DFT results

- Ba2BiTaO6 (C2/m): DFT (r2SCAN) conduction-band effective mass 0.50 m_0
- MnCo2Pt5Ni2 (No. 10): DFT (r2SCAN) net magnetic moment μ 1.18 μB/atom
- CuMnGaS3 (P1), spins up-up-down-down: DFT-PBEsol maximum local spin moment 4.120 μ_B, energy difference ΔE with respect to the FM-initialised solution -11.96 meV per Mn atom
- monoclinic CeNbO4: DFT-PBEsol lattice parameter along the a axis 7.034 Å, lattice parameter b 11.19 Å, lattice parameter c 5.111 Å, density 6.365 g/cm³, average nearest-neighbor distance ⟨d_NN⟩ 1.987 Å, conventional-cell β 129.6 degrees [expt.: a = 7.261, b = 11.403, c = 5.162 Å (single crystal, 100 K, single-crystal X-ray diffraction, on the paper's own axes)]
- TiVO4 (No. 119): LAK electronic density of states near the Fermi level (within about 0.2 eV) 0.546 states/eV per atom, spin polarization ratio near the Fermi energy 100 %, maximum local spin moment 1.055 μ_B
- Sn2Sb3O10 (No. 12): DFT-PBEsol atomic volume 13.4 Å^3/atom
- Li9NSe3 (No. 221): MACE-MPA-0+D3(BJ) (machine-learned potential) heat of formation -1.09 eV/atom
- TiRh4Al5 (No. 123), biaxially strained by -1.5% in the (001) plane: DFT (r2SCAN) lattice parameter along the a axis 2.911 Å, lattice parameter c 16.11 Å, density 7.231 g/cm³, average nearest-neighbor distance ⟨d_NN⟩ 2.585 Å, distance from aluminum to the closest atom in its first coordination shell 2.550 Å, longest center-to-vertex distance in the Al coordination polyhedron 3.053 Å
- W4Se6TeS (P1): mBEEF electronic density of states near the Fermi level (within about 0.4 eV) 0.213 states/eV per atom
- NaFeP (No. 129), under an applied pressure of 3 GPa: DFT (r2SCAN) relative volume variation -4.417 %
- C10H9N3 (No. 2), under an applied pressure of 0.5 GPa: HSE06+D3 theoretical minimum direct energy gap 3.621 eV, harmonic mean of the directional hole effective masses 3.154 m_0
- Na2ZnSnTe4 (No. 82): vdW-DF-C09 (remark: doubtful: it includes the strain energy of another functional's geometry) heat of formation -0.44 eV/atom
- W2VSnS8 (No. 44): r²SCAN+rVV10 electronic density of states near the Fermi level (within about 0.4 eV) 0.207 states/eV per atom, spin polarization ratio near the Fermi energy 34.18 %, maximum local spin moment 1.240 μ_B
- CuPbMg2O4 (No. 25), at the lattice parameters of CdPbMg2O4: PBEsol+DMFT maximum PM-phase persistent d-shell moment 0.861 μ_B, maximum equal-time d-shell moment 0.946 μ_B
- V3W2 (No. 12): DFT-PBEsol electronic density of states near the Fermi level (within about 0.2 eV) 1.030 states/eV per atom, G_H 70.06 GPa, polycrystalline Young's modulus (Hill) 192.0 GPa, Poisson's ratio (Voigt–Reuss–Hill average) 0.370, longitudinal acoustic velocity (polycrystalline average) 5.253 km/s, isotropic aggregate V_S 2.384 km/s
- Ag3P (No. 221): DFT (r2SCAN) heat of formation 0.22 eV/atom
- BaP2O4H4 (No. 68), uniaxial [001] strain of +1%: HSE06+D3(BJ) conduction-band effective mass 0.71 m_0
- SrSbVO5 (No. 2), (100) plane strained biaxially by -3%, remaining dimensions unchanged: DFT (r2SCAN) harmonic mean of the directional hole effective masses 1.466 m_0, E_strain 7.828 meV/atom, average in-plane stress (tensile positive) -2.629 GPa
- C6H8N2 (No. 14), under an applied pressure of 3 GPa: rVV10 atomic volume 7.5 Å^3/atom [expt.: C6H8N2 (P21/c) at ambient pressure: volume = 9.10 Å³/atom (20 K, diffraction)]
- MgCdGe2As4 (No. 1): DFT-PBEsol heat of formation -0.14 eV/atom
- MnFe3 (P-6m2): MEAM (force field) energy relative to the P2/m phase 19.83 meV/atom
- TiV2Co (No. 71): DFT (r2SCAN) atomic volume 13.1 Å^3/atom
- LiAg2NbSe4 (No. 111): DFT-PBEsol (remark: without LO-TO splitting) highest-frequency Γ mode without LO–TO splitting 404 cm⁻¹
- Ga3Al2P4As (No. 160): SevenNet-0 (machine-learned potential) K_0 75 GPa